How well do first-principles methods describe CuTaO3 (R-3c)?

Band gap. Calculations give 0.76 eV with PW91, 0.69 eV with mBJ, 2.10 eV with hybrid DFT (HSE06), 0.75 eV with DFT-PBEsol, 1.03 eV with TASK, 0.90 eV with DFT (r2SCAN), 0.75 eV with DFT-PBE, 0.81 eV with RPBE, 0.78 eV with DFT (LDA), 3.18 eV with DD-RSH-CAM, 1.18 eV with PBEsol+U, 1.58 eV with r2SCAN+U, 0.94 eV with N12 and 1.72 eV with r2SCANh. Measurements give 2.23 eV (powder, diffuse reflectance).